First-principles data

According to DFT (r2SCAN), tungsten bronze Nb₅LaK₂O₁₅ has a volumetric mass density of 4.90 g/cm³, an energy above the lowest-energy combination of other phases of -13 meV/atom and an E_coh of 6.50 eV atom⁻¹.

According to r2SCAN, averaged at 300 K, cubic VLi₃Se₄ in P4̄3m, No. 215 has an average hole effective mass of 1.639 m_e.

At the DFT (r2SCAN) level, cubic Al₂RuCo in Fm3̄m, No. 225 shows a volume per atom of 12.4 A^3/atom.

According to r2SCAN+rVV10, monoclinic beryllium metaphosphate (BeP₂O₆) in Cc, No. 9 has a volume per atom of 14.7 A^3/atom. Experimentally, BeP2O6 (P21/c) has a volume of 11.51 Å³/atom (diffraction).

At the r2SCAN+rVV10 level, UV2O8 in Pban shows a volumetric mass density of 5.55 g/cm³, an energy above the lowest-energy combination of other phases of 41 meV/atom and an E_coh of 6.25 eV atom⁻¹. Experimentally, UV2O8 (orthorhombic, Pnma) has a density of 4.43 g/cm³ (experimental density).

According to Boltzmann equation in PET-MAD (on a structure that the potential relaxed and DFT didn't), chalcopyrite copper aluminum disulfide in I4̄2d, No. 122 (temperature: 300) has a thermal-conductivity-weighted median phonon mean free path at 300 K from the BTE with a machine-learning interatomic potential of 193.0 nm.

According to r2SCAN+rVV10, orthorhombic PbTlOF in Pmc2₁, No. 26 has an εs of 27.5.

At the r2SCAN+rVV10 level, hexagonal CuBaGe in P6₃/mmc, No. 194 shows a volumetric mass density of 5.93 g/cm³, an energy above the lowest-energy combination of other phases of 82 meV/atom, an E_coh of 3.89 eV atom⁻¹ and a DOS at the Fermi level of 0.69 per eV per atom.

At the PBEsol with the coupling to phonons level, Zr2PI2 in P-3m1 shows a Sommerfeld constant γ of 3.85 mJ/(mol K²).

According to hybrid DFT (HSE06), InCrTe3 in R3c has a calculated band gap Eg of 0.00 eV.

At the DFT (r2SCAN) level, cubic mercury indium sulfide (HgIn₂S₄) in Fd3̄m, No. 227 shows a maximum zone-center phonon frequency without the nonanalytic correction of 351 cm-1, a strongest IR peak wavenumber of 209 cm-1, a fraction of the total IR intensity in the strongest line of 78 %, an integrated intensity of the strongest infrared band of 2528 km/mol per formula unit and a volume-normalised total infrared band strength of 19.85 km/mol per Å³.

According to DFT (r2SCAN), ZnIn2S4 in P3m1 has a volumetric mass density of 4.33 g/cm³, an energy above the lowest-energy combination of other phases of 68 meV/atom and an E_coh of 3.34 eV atom⁻¹. Measurements on ZnIn2S4 ((III)a layered polytype, R3m) find a density of 4.38 g/cm³.